First-principles data

When wurtzite BeO [P6_3mc] is calculated with PBEsol, the lattice parameter along the a axis is 2.696 Å, the lattice parameter c is 4.378 Å, the density ρ is 3.014 g/cm3, the average nearest-neighbor distance is 1.646 Å, the distance from oxygen to the closest atom in its first coordination shell is 1.646 Å and the d_max from O to its first coordination shell is 1.654 Å. Experimentally, it has a = 2.698, c = 4.38 Å (wurtzite, 298 K) and a density of 3.02 g/cm³ (theoretical density). We ran PBEsol on SrGaGeH [P3m1] and found that its lattice parameter along the a axis is 4.198 Å, its lattice parameter c is 4.858 Å, its density ρ is 5.174 g/cm3, its average nearest-neighbor distance is 2.111 Å, its distance from gallium to the closest atom in its first coordination shell is 1.747 Å and its d_max from Ga to its first coordination shell is 1.747 Å. We ran PBEsol on HfPtSi [F-43m] ((111)-plane biaxial strain: -1.5%) and found that its lattice parameter along the a axis is 6.016 Å, its density ρ is 12.26 g/cm3, its average nearest-neighbor distance is 2.592 Å, its distance from silicon to the closest atom in its first coordination shell is 2.587 Å, its d_max from Si to its first coordination shell is 2.656 Å and its perpendicular strain ε⊥ along the (111) normal is 1.303 %. We ran PBEsol on ordered AlP0.5Sb0.5 [P-4m2] ([001] axis strained uniaxially by -0.75%) and found that its lattice parameter along the a axis is 4.111 Å, its lattice parameter c is 5.771 Å, its density ρ is 3.519 g/cm3, its average nearest-neighbor distance is 2.468 Å, its distance from phosphorus to the closest atom in its first coordination shell is 2.421 Å and its d_max from P to its first coordination shell is 2.421 Å. We ran PBEsol on NaNCO [R3m] and found that its lattice parameter along the a axis is 3.608 Å, its lattice parameter c is 15.10 Å, its density ρ is 1.902 g/cm3 and its average nearest-neighbor distance is 1.511 Å. In the lab, it shows a = 3.576, c = 15.1 Å and a density of 1.937 g/cm³ (F5_1 type). We ran PBEsol on Mo [Im-3m] and found that its lattice parameter along the a axis is 3.132 Å, its density ρ is 10.37 g/cm3, its average nearest-neighbor distance is 2.712 Å and its avg. distance from Mo to its 8 NNs is 2.712 Å. As measured, it has a = 3.15 Å (bcc, 298 K) and a density of 10.22 g/cm³ (at STP). When AgAlO2 [P6_3/mmc] is calculated with PBEsol, the lattice parameter along the a axis is 2.882 Å, the lattice parameter c is 12.18 Å, the density ρ is 6.324 g/cm3, the average nearest-neighbor distance is 1.962 Å, the distance from oxygen to the closest atom in its first coordination shell is 1.920 Å and the d_max from O to its first coordination shell is 2.088 Å. Experiment gives AgAlO2 (P63/mmc) a = 2.896, c = 12.219 Å (structure determination). We ran r2SCAN on L11 PtCu [R-3m] and found that its lattice parameter along the a axis is 2.715 Å, its lattice parameter c is 12.82 Å, its density ρ is 15.74 g/cm3 and its average nearest-neighbor distance is 2.650 Å. When it is measured, a = 2.7, c = 12.9 Å (L1_1 (rhombohedral, ordered)). When PtCu (rhombohedral mineral, R-3m) is measured, the density is 15.63 g/cm³ (calculated from X-ray cell). When PbSb2O6-type CaSb2O6 [P-31m] is calculated with PBEsol, the lattice parameter along the a axis is 5.270 Å, the lattice parameter c is 5.025 Å, the density ρ is 5.215 g/cm3 and the average nearest-neighbor distance is 2.048 Å. In experiments on it, a = 5.24, c = 5.022 Å (294 K, diffraction). When perovskite KZnF3 [Pm-3m] is calculated with PBEsol, the lattice parameter along the a axis is 4.058 Å, the density ρ is 4.012 g/cm3, the average nearest-neighbor distance is 2.197 Å and the avg. distance from Zn to its 6 NNs is 2.029 Å. In experiments on it, a = 4.05 Å and the density is 4.02 g/cm³ (perovskite). We ran PBEsol on Mg2Si [Fm-3m] and found that its lattice parameter along the a axis is 6.324 Å, its density ρ is 2.014 g/cm3, its average nearest-neighbor distance is 2.738 Å and its avg. distance from Si to its 8 NNs is 2.738 Å. In the lab, it shows a = 6.39 Å (β, cubic, precipitate phase in Al-Mg-Si alloys) and a density of 1.94 g/cm³ (fluorite, 293 K). We ran PBEsol on Hf2TaC2N [P-3m1] and found that its lattice parameter along the a axis is 3.198 Å, its lattice parameter c is 7.800 Å, its density ρ is 13.84 g/cm3 and its average nearest-neighbor distance is 2.250 Å.